In the lab, YbSe (Fm-3m) shows a = 5.934 Å.
Q: What does revTPSS give for rock-salt YbSe [Fm-3m]?
A: The lattice constant a is 5.757 Å.

Measurements on MgCO3 (R-3c) find a = 4.628, c = 15.055 Å (calcite-type rhombohedral, 300 K, hexagonal setting, energy-dispersive powder XRD).
Task: estimate the optB86b-vdW result for magnesite (MgCO3) [R-3c].
Answer: lattice constant a 4.662 Å and c lattice constant 14.978 Å

Measurements on GdPd3 (Pm-3m) find a = 4.085 Å (304 K, X-ray diffraction).
Q: What does revPBE+D3 give for GdPd3 [Pm-3m]?
A: The lattice constant a is 4.059 Å.

Experiment gives AsI3 (R-3) a = 7.18 Å (hR8).
Task: estimate the optB86b-vdW result for AsI₃ [R-3, no. 148] (remark: it relaxed far from the starting structure).
Answer: lattice constant a 7.114 Å and c lattice constant 20.132 Å

As measured, CsAuBr3 (I4/mmm) has a = 7.787 Å (tetragonal distorted perovskite, single crystal, 298 K, single-crystal X-ray diffraction).
Task: estimate the vdW-DF-cx result for mixed-valence perovskite CsAuBr₃.
Answer: lattice constant a 7.663 Å and c lattice constant 11.269 Å

When LaIr2 (Fd-3m) is measured, a = 7.686 Å (diffraction).
Task: estimate the hybrid DFT (HSE06) result for C15 LaIr₂.
Answer: lattice constant a 7.666 Å

Experiment gives RuSb2 (Pnnm) a = 5.951, b = 6.674, c = 3.179 Å (diffraction, on the paper's own axes).
Q: What does vdW-DF-cx give for marcasite-type RuSb₂ [Pnnm, no. 58]?
A: The lattice constant a is 5.971 Å, the b lattice parameter is 6.684 Å and the c lattice constant is 3.185 Å.

In the lab, CuGeO3 (Pmma) shows a = 4.796, b = 8.466, c = 2.94 Å (orthorhombic, paramagnetic undimerized, 295 K, Pbmm setting, X-ray and neutron powder diffraction, on the paper's own axes).
Q: What does r2SCAN+D4 give for orthorhombic CuGeO₃ [Pmma, no. 51]?
A: The lattice constant a is 8.315 Å, the b lattice parameter is 2.946 Å and the c lattice constant is 4.819 Å.

In experiments on La3CuO2S3 (Pnma), a = 14.032, b = 3.934, c = 12.521 Å (diffraction, on the paper's own axes).
Q: What does rev-vdW-DF2 give for La₃CuO₂S₃ [Pnma, no. 62]?
A: The lattice constant a is 14.009 Å, the b lattice parameter is 3.925 Å and the c lattice constant is 12.480 Å.

When OsB2 (Pmmn) is measured, a = 4.673, b = 2.87, c = 4.079 Å (orthorhombic OsB2 type, single crystal, 100 K, Pmmn setting, single-crystal XRD, on the paper's own axes).
Task: estimate the MS2 result for orthorhombic OsB₂ [Pmmn, no. 59].
Answer: lattice constant a 2.850 Å, b lattice parameter 4.649 Å and c lattice constant 4.080 Å

Experiment gives V2CAs (P63/mmc) a = 3.11, c = 11.3 Å (MAX phase).
Q: What does vdW-DF-cx give for V2CAs [P63/mmc]?
A: The lattice constant a is 3.081 Å and the c lattice constant is 11.288 Å.

Measurements on Bi2Hg3S2Cl8 (C2/m) find a = 12.938, b = 7.383, c = 9.261 Å (on the paper's own axes).
Task: estimate the vdW-DF2 result for Bi₂Hg₃S₂Cl₈ [C2/m, no. 12].
Answer: lattice constant a 13.547 Å, b lattice parameter 7.680 Å, c lattice constant 9.634 Å and crystallographic angle β 117.00 deg

As measured, YNiAl (P-62m) has a = 7.039 Å (single crystal, single-crystal X-ray diffraction).
Task: estimate the DFT (r2SCAN) result for YNiAl [P-62m, no. 189].
Answer: lattice constant a 7.017 Å and c lattice constant 3.811 Å

Experimentally, Pr2O3 (P-3m1) has a = 3.857, c = 6.012 Å (hexagonal).
Task: estimate the DFT-PBE result for A-type Pr₂O₃.
Answer: lattice constant a 3.907 Å and c lattice constant 6.150 Å

Experimentally, RuAs2 (Pnnm) has a = 5.41, b = 6.17 Å (on the paper's own axes).
Task: estimate the AM05 result for anduoite (RuAs₂).
Answer: lattice constant a 5.421 Å, b lattice parameter 6.157 Å and c lattice constant 2.957 Å

In the lab, NdPt2 (Fd-3m) shows a = 7.694 Å (diffraction).
Task: estimate the HSE06+D3 result for NdPt2 [Fd-3m].
Answer: lattice constant a 7.620 Å

Measurements on Er (P63/mmc) find a = 3.559, c = 5.592 Å.
Q: What does rVV10 give for hcp Er?
A: The lattice constant a is 3.575 Å and the c lattice constant is 5.566 Å.

In experiments on AgTaO3 (R3c), a = 5.528, c = 13.716 Å (diffraction).
Task: estimate the LAK result for AgTaO₃ [R3c, no. 161].
Answer: lattice constant a 5.590 Å and c lattice constant 13.833 Å

Task: estimate the SCAN result for CsOH [Cmc2₁, no. 36].
Answer: lattice constant a 4.309 Å, b lattice parameter 11.319 Å and c lattice constant 4.477 Å

Task: estimate the vdW-DF3-opt2 result for Cs₂ZnGe₃S₈ [P2₁/c, no. 14] (remark: it relaxed far from the starting structure).
Answer: lattice constant a 7.253 Å, b lattice parameter 16.999 Å, c lattice constant 14.861 Å and crystallographic angle β 125.03 deg

Experiment gives TeI4 (I41/amd) a = 16.12, c = 11.2 Å (tetragonal, X-ray diffraction).
Task: estimate the vdW-DF3-opt2 result for epsilon-TeI₄.
Answer: lattice constant a 16.762 Å and c lattice constant 11.662 Å

Task: estimate the r2SCANh result for Ba6SbB3S12 [P21/c].
Answer: lattice constant a 12.976 Å, b lattice parameter 21.213 Å, c lattice constant 8.499 Å and crystallographic angle β 101.89 deg

In the lab, CeIn3 (Pm-3m) shows a = 4.687 Å.
Task: estimate the r2SCANh result for CeIn₃ [Pm-3m, no. 221].
Answer: lattice constant a 4.716 Å

Measurements on IrSi3 (P63mc) find a = 4.35, c = 6.63 Å (hexagonal).
Task: estimate the vdW-DF-cx result for IrSi3 [P63mc].
Answer: lattice constant a 4.766 Å and c lattice constant 6.288 Å